First-principles data

Crystal, Space group, System, experiment, Method, Remark, Result
hcp Cd, -, -, volume 21.59 Å³/atom (diffraction), DFT (PBE), -, average volume per atom 22.2 Å³ per atom
tetragonal Ge1 Si2, I-4m2, "ε_[001] = +2%, uniaxial", -, GLLB-SC, -, computed electronic band gap 0.84 eV
hexagonal Pb1 Se2 Ta1, P-6m2, "ε_[11-20] = -3%, uniaxial", "unstrained Pb1 Se2 Ta1 (P-6m2): a = 3.447, c = 9.353 Å (295 K, powder X-ray diffraction)", DFT (PBEsol), -, unit-cell edge length a 3.419 Å; unit cell dimension c 9.375 Å; mass density 9.754 g/cm^3; average nearest-neighbour interatomic distance 2.677 Å; shortest bond length from Pb to its first coordination sphere 3.017 Å; distance from Pb to its farthest first-shell neighbor 3.017 Å
Bi1 Sb1 Se1 Te2, -, 2D sheet, -, HSE03, doubtful, valence band maximum below the vacuum level 5.28 eV
tetragonal C5 Hf1 Si4, I-4, -, -, GFN1-xTB (tight binding), -, average volume per atom 12.1 Å³ per atom
zinc-blende GaN, F-43m, at 6 GPa, "GaN (zincblende, F-43m) at ambient pressure: band gap 3.3 eV (0 K, direct)", r2SCAN meta-GGA, -, computed smallest direct gap 2.331 eV
monoclinic As1 In4 P1 Sb2, Cm, -, -, revTPSS, doubtful, density of states within about 0.2 eV of the Fermi energy 0.029 states/eV per atom
tetragonal Al2 Bi1 O6 Y1, I-42m, -, -, r2SCAN meta-GGA, -, formation energy per atom -2.91 eV atom⁻¹